When Sr2GaTaO6 (I4/m) is measured, the volume is 12.27 Å³/atom (298 K, diffraction). With r²SCAN, we obtain for Sr2GaTaO6 (I4/m) a cell volume per atom of 12 Å³ per atom.
Calculations on Pb2SnS2Te (P-3m1) with r²SCAN yield a cell volume per atom of 28 Å³ per atom.
Calculations on ZnGa4P4S (R3m) with r2SCAN+D3(BJ)-ATM yield an average ε∞ of 8.531 and a n_avg (long-wavelength limit, mean over directions) of 2.921.
Calculations on YPdZnGe2 (I-4m2) with r²SCAN yield a bulk resistivity × MFP, c direction of 24.16 10⁻¹⁶ Ω m².
With PET-MAD-S 1.6 (machine-learned potential), we obtain for Rh7Al (Fm-3m) a formation energy of -0.3 eV atom⁻¹.
With r²SCAN, we obtain for NaGeP (P3m1) a cell volume per atom of 22 Å³ per atom.
Calculations on Cd4ZnSeTe4 (I-4m2) (-2.25% biaxial strain in the (001) plane) with Stillinger-Weber (force field) yield a lowest ω_opt(Γ) (< 0 if imaginary) of 40.62 cm⁻¹.
Measurements on V3Ge (Pm-3n) find a band gap of 0 eV (A15, a metal, no gap). With HISS, we obtain for A15 V3Ge a calculated bandgap energy of 0.0 eV.
With SG4, we obtain for V4Ru6ZnIn (I4/mmm) a cell volume per atom of 14 Å³ per atom.
Calculations on Ni4InSb (C2/m) (in the unit cell of Ni4AgSb) with GGA-PBEsol yield a lowest ω_opt(Γ) (< 0 if imaginary) of 52.40 cm⁻¹.
Calculations on Sr3Co2O6 (I4/mmm) with r²SCAN yield a formation energy of -2.2 eV atom⁻¹.
Calculations on ordered LiMg0.5Hg0.5F3 (R3) with r²SCAN yield a static dielectric constant of 9.
Calculations on WPtNi2 (I-4m2) with r2SCAN+rVV10 yield a cell volume per atom of 13 Å³ per atom.
Measurements on unstrained Pb3O4 (P42/mbc) find a static permittivity of 17.8 (at 400 MHz). Calculations on Pb3O4 (red lead) (Pbam) (+4.5% axial strain along [010] at fixed cross-section) with r²SCAN yield a static dielectric constant of 24.
With r²SCAN, we obtain for Ta3Al2Si4 (C2) (on the lattice of Mo3Al2Si4) an electronic density of states near the Fermi level (within about 0.2 eV) of 0.157 states/eV per atom.
With PET-OMat-S (machine-learned potential), we obtain for CaZn2SiAs (I4mm) a C11 of 115.8 GPa, a C12 of 17.40 GPa, a C13 of 37.82 GPa, a C33 of 104.7 GPa and a C44 of -3.79 GPa.
With GGA-PBEsol, we obtain for IrNiGe4 (P4/mmm) a bulk modulus of 140 GPa.
With r²SCAN, we obtain for Lu3InO4F4 (P1) a cell volume per atom of 13 Å³ per atom.
Calculations on Ba2CaTe3 (P-3m1) with GGA-PBEsol yield a Debye temperature ΘD from the average sound velocity of 192.0 K.
With N12, we obtain for wurtzite-kesterite silver zinc tin sulfide ((001) in-plane biaxial strain of +1.5%, no out-of-plane cell relaxation) a calculated bandgap energy of 1.0 eV.
Measurements on unstrained W (Pm-3n) find a volume of 16.42 Å³/atom (diffraction). With GGA-PBEsol, we obtain for A15 tungsten (+2.4% isotropic strain within the (110) plane) a cell volume per atom of 16 Å³ per atom.
Calculations on TaHfW3 (I4mm) with SevenNet-l3i5 (machine-learned potential) (remark: without LO-TO splitting) yield a highest-frequency Γ mode without LO–TO splitting of 178 cm⁻¹.
Calculations on SnGe5 (Imm2) with HSEsol (remark: doubtful) yield a calculated bandgap energy of 0.4 eV.
Calculations on Sb2AlP2As (P-3m1) with TM (remark: doubtful: it includes the strain energy of another functional's geometry) yield a formation energy of 0.0 eV atom⁻¹.